Task: estimate the LDA (VWN) result for Ga₂PtLa [Cmmm] (-4.5% biaxial strain in the (010) plane).
Answer: density of states within about 0.2 eV of the Fermi level 0.581 states/eV per atom

Q: What does GW (G0W0@r2SCAN) give for dolomite CaMgC2O6 [R-3] (+0.8% uniaxial strain along [11-20])?
A: The theoretical band gap is 8.69 eV.

Q: What does SOGGA give for wurtzite-stannite SnHgAg₂Se₄?
A: The formation energy is -0.18 eV/atom.

Q: What does r²SCAN give for RhSrBaH₅ [Imm2] (-2.4% uniaxial strain along [100])?
A: The volume is 14.9 Å³/atom.

Q: What does PBEsol give for Mg2Fe10As3P [C2]?
A: The volume is 12.6 Å³/atom.

Task: estimate the r²SCAN result for CuCNSe [P63mc].
Answer: hole mass (harmonic mean over directions) 0.581 m_e and median energy of the optical transitions 5.436 eV

Task: estimate the SevenNet-0 (machine-learned potential) result for Sr2Bi2O7 [C2/m] (remark: without LO-TO splitting).
Answer: highest zone-center phonon frequency 608 cm-1

Q: What does MACE-MPA-0 (machine-learned potential) give for Nb₂LaSi₂C [P4/mmm]?
A: The bulk modulus is 150 GPa.

Q: What does LDA give for Ca₄Mg₂As₂BiSb [Cm]?
A: The hole mass (harmonic mean over directions) is 0.364 m_e.

Task: estimate the PBEsol result for AlNi₆Hf [Amm2] (on the lattice of HfPd6Al).
Answer: net magnetic moment 0.05 μB/atom

Q: What does r²SCAN give for AlPt₂Ca [P4/mmm]?
A: The elastic constant C33 is 228.8 GPa, the elastic constant C44 is 61.19 GPa, the Poisson's ratio (Hill average) is 0.327, the longitudinal speed of sound in a polycrystal is 4.151 km/s, the transverse speed of sound in a polycrystal is 2.103 km/s and the elastic Debye temperature is 272.8 K.

Q: What does PBEsol give for PbZn₃Te₄ [P4̄3m]?
A: The density is 5.908 g/cm³, the mean distance to the nearest neighbour is 2.718 Å, the lattice constant a is 6.356 Å and the mean distance from the Zn site to its 4 nearest neighbours is 2.673 Å.

Q: What does MACE-MPA-0 (machine-learned potential) give for HfCuGeSi [P4/nmm]?
A: The formation energy is -0.45 eV/atom.

Task: estimate the BLYP result for PtRhLaSi₂ [P4/nmm] (remark: doubtful: it includes the strain energy of another functional's geometry).
Answer: formation energy -0.96 eV/atom

Experimentally, unstrained Co2B (I4/mcm) has a band gap of 0 eV (a metal, no gap).
Q: What does HSE06 give for dicobalt boride (Co₂B) [I4/mcm] (+0.5% uniaxial strain along [110])?
A: The theoretical band gap is 0.00 eV.

Task: estimate the MACE-MPA-0 (machine-learned potential) result for CuGdSi [P6₃/mmc] (-3% biaxial strain in the (10-10) plane).
Answer: energy relative to the unstrained cell 17.18 meV/atom and mean in-plane stress, positive in tension -4.975 GPa

Task: estimate the PET-MAD-S 1.6 (machine-learned potential) result for copper cadmium germanium sulfide (Cu₂CdGeS₄) [P1].
Answer: formation energy -0.53 eV/atom

When NiFe (alloy, Fm-3m) is measured, the ordered moment is 2.6 μB (for Fe, neutron diffuse scattering).
Q: What does SCAN+rVV10 give for L10 NiFe [P4/mmm]?
A: The density of states within about 0.2 eV of the Fermi level is 0.574 states/eV per atom, the mean Fermi velocity is 5.513 10⁵ m/s, the spin polarisation near the Fermi level is -54.01 % and the largest spin moment on one atom is 2.862 μB.

Q: What does HSE06 give for PuNaKCl₆ [Cm] (+3% biaxial strain in the (001) plane)?
A: The theoretical band gap is 3.22 eV.

Task: estimate the BEEF-vdW result for PtCa₂O₄ [Cmmm].
Answer: formation energy -2.08 eV/atom

Task: estimate the AM05 result for Co₃NbGe₂ [P6₃/mmc].
Answer: formation energy -0.41 eV/atom

Q: What does WC give for InCuAuHf [F4̄3m] (remark: doubtful)?
A: The mean Fermi velocity is 6.988 10⁵ m/s.

Q: What does GW (G0W0@HSE06) give for Zn2PbSe4 [I-4]?
A: The theoretical smallest direct gap is 1.079 eV.

Q: What does r2SCAN+rVV10 give for PtP2O2 [R-3m]?
A: The volume is 15.5 Å³/atom.